Calculated properties

When SrHfO3 (cubic perovskite, Pm-3m) is measured, the band gap is 6.1 eV. We ran DFT (LDA) on rhombohedral strontium hafnate (R3m, rhombohedral) and found that its computed Eg is 3.75 eV.
Experimentally, Mg (P63/mmc) has a band gap of 0 eV (a metal, no gap). We ran TPSS on cubic magnesium metal (Im-3m, cubic) and found that its computed Eg is 0.00 eV.
We ran DFT-PBEsol on monoclinic GeO4Si (P21, monoclinic) (biaxial ε∥ = -0.5%, (001) plane) and found that its computed Eg is 4.13 eV.
We ran DFT-PBEsol on PbTiO3 (Amm2) (+0.75% biaxial strain in the (001) plane) and found that its computed Eg is 2.09 eV.
We ran DFT-PBEsol on orthorhombic AuCu2Ni6Sn3 (Immm, orthorhombic) and found that its computed Eg is 0.00 eV.
We ran GLLB-SC on orthorhombic Cd2S2SeZn (Imm2, orthorhombic) and found that its computed Eg is 1.91 eV.
When orthorhombic Ag3Cu3Sn2 (Pmm2, orthorhombic) is calculated with WC+SOC, the computed Eg is 0.00 eV.
When elpasolite CrF6KRb2 (in the unit cell of Rb2AgCrF6) is calculated with DFT-PBE, the computed Eg is 2.54 eV.
When Ge2N2O (Cmc21) is calculated with DFT-HSE06, the computed Eg is 4.38 eV.
When W2S3Te (P3m1) (+1% uniaxial strain along [1-100], other dimensions held) is calculated with PBE0@PBE, the computed Eg is 1.61 eV.
When BP (adamantine, F-43m) is measured, the band gap is 2.0 eV (300 K). When wurtzite boron phosphide (P63mc, hexagonal) is calculated with GW (G0W0@PBE), the computed Eg is 1.68 eV.
When orthorhombic IrNbPtW (Pmm2, orthorhombic) is calculated with DFT-r2SCAN, the computed Eg is 0.00 eV.
When cubic Cl6Cs4Zn (Im-3m, cubic) is calculated with TPSS, the computed Eg is 4.34 eV.
We ran DFT-PBE on tetragonal HfO8Zr3 (I-42m, tetragonal) (+1% [001] uniaxial strain) and found that its computed Eg is 4.17 eV.
We ran DFT-PBEsol on trigonal CGeSi2 (P3m1, trigonal) (+1.5% [1-100] uniaxial strain) and found that its computed Eg is 0.00 eV.
We ran rev-vdW-DF2 on monoclinic PtSe4Zr (P2/c, monoclinic) (biaxial ε∥ = -0.5%, (100) plane) and found that its computed Eg is 0.35 eV.
In the lab, Al3GaO6 (alloy, R-3c) shows a band gap of 7.88 eV (film, XPS energy-loss onset). When rhombohedral Al3GaO6 (R3, rhombohedral) is calculated with HSE06@PBE, the computed Eg is 6.67 eV.
In the lab, HgI (I4/mmm) shows a band gap of 2.37 eV (at 300 K, by optical absorption, on a single crystal). When cubic mercury(I) iodide (Fm-3m, cubic) is calculated with DFT (LDA), the computed Eg is 0.00 eV.
When rhombohedral Li2NbO6Ta (R3, rhombohedral) (biaxial ε∥ = +1.6%, (0001) plane) is calculated with HSE06@PBE, the computed Eg is 5.50 eV.
We ran HSE06@PBE on GaSBr (Pmmn) and found that its computed Eg is 2.24 eV.
We ran DFT-PBE on orthorhombic Ag2Ga2SeTe3 (Pmm2, orthorhombic) (4.5 GPa) and found that its computed Eg is 0.00 eV.
Experiment gives unstrained ZnS (2H, P63mc) a band gap of 3.91 eV (2 K, gap at Gamma). When wurtzite ZnS (P63mc) (+2% biaxial strain in the (10-10) plane, other dimensions held) is calculated with revPBE+D3, the computed Eg is 2.36 eV.
We ran DFT-PBE on trigonal CdS2Zn (P3m1, trigonal) (-3.6% [0001] uniaxial strain) and found that its computed Eg is 1.45 eV.
We ran HSE06@PBE on rhombohedral AlBN2 (R3m, rhombohedral) and found that its computed Eg is 4.47 eV.